According to PBEsol, CaMn₂NAs (Cmcm, #63) (remark: not the ground state) has an average DOS within approximately ±0.4 eV of the Fermi level of 0.677 states/eV per atom, a spin polarization near the Fermi level of -22.46 %, a G_Hill of 75.36 GPa, a Hill-averaged Young's modulus of 193.7 GPa, a maximum zone-centre vibrational frequency of the computational cell of 755.2 cm-1 and a largest local magnetic moment (spin contribution) of 1.020 Bohr magnetons.
At the WC level, Rb (Fddd) shows an average DOS within approximately ±0.2 eV of the Fermi level of 0.896 states/eV per atom and an average band velocity magnitude at E_F of 6.257 10⁵ m/s.
According to HSE06+D3, gamma-GaSe (R3m) (+1% uniaxial strain along [1-100]) has a theoretical min. direct gap of 1.814 eV, a strain energy of 0.135 meV atom⁻¹ and an axial stress under uniaxial loading (tensile positive) of 0.930 GPa. When unstrained GaSe (R3m) is measured, the band gap is 2.01 eV (295 K, photoluminescence peak).
According to HSE06, Ta₈CuRuRh₂ (I4/mmm, #139) (fixed Zr₈CuRuRh₂ cell) has an average DOS within approximately ±0.4 eV of the Fermi level of 0.663 states/eV per atom.